We ran MACE-MPA-0 (machine-learned potential) on NiRuSi$_{4}$ (R$\bar{3}$m) and found that its volume per atom is 14 A^3/atom.
When L12 AgAu$_{3}$ (Pm$\bar{3}$m) is calculated with GGA-PBEsol, the bulk modulus B$_{0}$ is 161 GPa.
When W$_{2}$NbCN$_{2}$ (P3m1) (external pressure of 8 GPa) is calculated with r²SCAN, the a is 3.053 Å, the lattice constant c is 18.11 Å, the crystal density is 11.37 g/cm^3, the avg. NN distance r$_{NN}$ is 1.952 Å, the shortest bond length from C to its first coordination sphere is 1.944 Å and the first-shell C bond distance (max.) is 2.037 Å.
When CdZn3S2Te2 (P-4m2) (+0.8% biaxial strain in the (001) plane) is calculated with LDA, the strain energy per atom is 0.615 meV atom⁻¹ and the mean in-plane normal stress in the tension-positive convention is 0.503 GPa.
When Cu5NiSn2 (Pmm2) (+2.4% uniaxial strain along [001], other dimensions held) is calculated with GGA-PBEsol, the density of states N(E) averaged over approximately E$_{F}$ ± 0.2 eV is 0.344 states/eV per atom and the axial stress under uniaxial loading (tensile positive) is 3.719 GPa.
When Sn$_{2}$W (P6$_{4}$22) is calculated with GGA-PBEsol, the formation energy is 0.4 eV per atom.
We ran LDA on WSnTe4 (P3m1) (at 3 GPa) and found that its calculated energy band gap is 0.0 eV.
When FeNi (P4/nmm) is calculated with vdW-DF, the density of states N(E) averaged over approximately E$_{F}$ ± 0.2 eV is 0.864 states/eV per atom, the mean Fermi velocity ⟨v$_{F}$⟩ is 3.131 10⁵ m/s, the spin polarisation near the Fermi level is -50.08 % and the max. atomic spin moment m$_{s}$ is 2.581 μ_B. Measurements on FeNi (alloy, Fm-3m) find an ordered moment of 2.6 μB (for Fe, neutron diffuse scattering).
We ran PBE+D3(BJ) on CoS (P4/nmm) (on the lattice of FeS) and found that its c-axis unscreened plasma energy is 1.500 eV, its direction-averaged ρλ is 11.29 10⁻¹⁶ Ω m², its basal-plane ρλ is 7.934 10⁻¹⁶ Ω m² and its ρλ along the c-axis is 73.19 10⁻¹⁶ Ω m².
When FeRuBi$_{2}$O$_{6}$ (R3) is calculated with SevenNet-l3i5 (machine-learned potential), the lowest zone-centre optic mode frequency (negative when imaginary) is 77.38 cm-1.
When Ti3V2N5 (R-3m) (+3% uniaxial strain along [0001], other dimensions held) is calculated with r²SCAN, the axial stress under uniaxial loading (tensile positive) is 15.10 GPa.
We ran HSE06@PBE on a nanosheet of GeBi$_{2}$Te$_{4}$ and found that its calculated smallest direct gap is 1.067 eV.
When Be$_{3}$AlPBi$_{2}$ (P$\bar{6}$m2) (external pressure of 8 GPa) is calculated with RPBE, the density of states N(E) averaged over approximately E$_{F}$ ± 0.2 eV is 0.218 states/eV per atom.
We ran GGA-PBEsol on LaAsP2 (C2/m) (+1.5% biaxial strain in the (010) plane) and found that its volume per atom is 21 A^3/atom.
When Zr2TiVSi4 (Pmmm) (at 5 GPa) is calculated with GGA-PBE, the volume per atom is 15 A^3/atom.
When ordered Hg$_{0.5}$Cd$_{0.5}$CO$_{3}$ (R$\bar{3}$) is calculated with PW91, the calculated smallest direct gap is 2.560 eV.
When PdPt$_{6}$Li (P4/mmm) (under uniaxial strain of -3% in the [001] direction) is calculated with rSCAN, the density of states N(E) averaged over approximately E$_{F}$ ± 0.2 eV is 0.978 states/eV per atom.
When anatase TiO2 (I41/amd) (+1.5% biaxial strain in the (100) plane) is calculated with r²SCAN, the lattice constant c is 9.727 Å, the crystal density is 3.813 g/cm^3, the avg. NN distance r$_{NN}$ is 1.933 Å, the shortest bond length from Ti to its first coordination sphere is 1.920 Å, the first-shell Ti bond distance (max.) is 2.032 Å and the lattice strain Δd/d$_{0}$ of the (100) planes is -1.274 %. Measurements on unstrained TiO2 (anatase, I41/amd) find c = 9.51 Å (bulk) and a density of 3.84 g/cm³.
When ordered GeSe$_{0.5}$Te$_{0.5}$ (P3m1) (under uniaxial strain of +0.75% in the [11$\bar{2}$0] direction) is calculated with PET-OMat-S (machine-learned potential), the volume per atom is 26 A^3/atom.
When HgRu$_{3}$C (Pm$\bar{3}$m) ([110] axis strained by -3%, remaining dimensions unchanged) is calculated with GGA-PBE, the avg. NN distance r$_{NN}$ is 2.185 Å, the shortest bond length from C to its first coordination sphere is 2.020 Å and the first-shell C bond distance (max.) is 2.051 Å.
When Ta$_{2}$ZrN$_{3}$ (I4/mmm) is calculated with MACE-MPA-0 (machine-learned potential), the c$_{44}$ is 77.72 GPa, the ν$_{H}$ is 0.356, the polycrystalline P-wave velocity is 6.391 km s⁻¹, the transverse sound velocity v$_{t}$ of the polycrystalline aggregate is 3.024 km s⁻¹ and the elastic Debye temperature θ$_{D}$ is 448.9 K.
When hcp Ag (P6$_{3}$/mmc) is calculated with r²SCAN, the density of states N(E) averaged over approximately E$_{F}$ ± 0.2 eV is 0.275 states/eV per atom, the G$_{VRH}$ is 30.14 GPa, the VRH-averaged elastic modulus E is 82.32 GPa, the ΔE vs. FCC is -1.24 meV atom⁻¹, the ν$_{H}$ is 0.366 and the polycrystalline P-wave velocity is 3.712 km s⁻¹. Measurements on Ag (Fm-3m) find a shear modulus of 27 GPa (approximate), a Young's modulus of 81 GPa and a longitudinal speed of sound of 3.65 km/s (polycrystal, 295 K). Measurements on Ag (phase not stated) find a Poisson's ratio of 0.37 (drawn, annealed).
We ran GGA-PBE on MgCdZn2O4 (P3m1) (+0.75% biaxial strain in the (11-20) plane) and found that its strain energy per atom is 0.545 meV atom⁻¹ and its mean in-plane normal stress in the tension-positive convention is 1.286 GPa.
We ran GGA-PBEsol on ordered Ni$_{3}$Ga$_{0.5}$Al$_{0.5}$ (P4/mmm) (under biaxial strain of -3% in the (001) plane) and found that its a is 3.417 Å, its lattice constant c is 7.315 Å, its crystal density is 8.725 g/cm^3, its avg. NN distance r$_{NN}$ is 2.416 Å, its shortest bond length from Ga to its first coordination sphere is 2.416 Å and its first-shell Ga bond distance (max.) is 2.509 Å.